First-principles data

compound; space group; case; observed; theory; remark; result
SnO; Pmn21, No. 31; -; SnO (P4/nmm): smallest direct gap = 2.5 eV; HSE06+D3(BJ); -; computed smallest direct gap 2.760 eV
ScAl3N4; P-43m; -; -; PET-MAD-S 1.6 (machine-learned potential); -; volume 11.4 Å3/atom
AgNiCo8; P3m1, No. 156; +3% isotropic strain within the (11-20) plane; -; r2SCAN; -; magnetic moment 1.49 μB/atom
Y4O3; I4/mmm, No. 139; -; -; WC; -; average DOS within approximately ±0.2 eV of the Fermi level 0.625 states/eV per atom
Rh5IrCe2B2; I4/mmm, No. 139; -; -; PBEsol; doubtful; average DOS within approximately ±0.2 eV of the Fermi level 2.118 states/eV per atom
Al2In3P3As2; Cm, No. 8; -; -; r2SCAN; doubtful: the result may have an error that comes from the set-up or the analysis; mean distance between the P site and its first-shell neighbors 2.445 Å
B5AlN4Sb2; R3; -; -; mTASK; -; "onset energy of strong light absorption (abs. coeff. 10/μm) 2.671 eV; power reflection coefficient at 589 nm 25.76 %; index of refraction at 589 nm 3.007; extinction coefficient at 589 nm 0.380; index of refraction at 193 nm 2.387; extinction coefficient at 193 nm 1.534"
AlCu2; I4/mmm, No. 139; using the Ni2Al cell parameters; -; SOGGA11; -; elastic stiffness coefficient c44 124.5 GPa
Cd7HgS6Se2; P3m1, No. 156; -; -; SOGGA11-X; -; computed E_gap 3.20 eV
AsOF; P21; started as P21; -; RPA@r²SCAN; doubtful: it includes the strain energy of another functional's geometry; heat of formation -1.72 eV per atom
GaIn5N5As; Cm, No. 8; -; -; optPBE-vdW; -; average DOS within approximately ±0.4 eV of the Fermi level 0.072 states/eV per atom
ScIrNiGa; P63mc; -; -; PET-OMat-S (machine-learned potential); -; heat of formation -0.62 eV per atom
In2Si2O7; C2/m, No. 12; -3% isotropic strain within the (010) plane; -; PBEsol; doubtful; directionally averaged hole effective mass (harmonic mean) 2.027 m_e
MoP2; P6/mmm; -; -; PBEsol; doubtful; mean magnitude of the group velocity on the Fermi surface 5.666 10⁵ m/s
Nb2TaSi2; P4/mbm, No. 127; -; -; r2SCAN; -; average DOS within approximately ±0.2 eV of the Fermi level 0.560 states/eV per atom
C16H8N2; P-1, No. 2; -; volume = 10.38 Å³/atom (103 K, diffraction); rVV10; -; volume 10.1 Å3/atom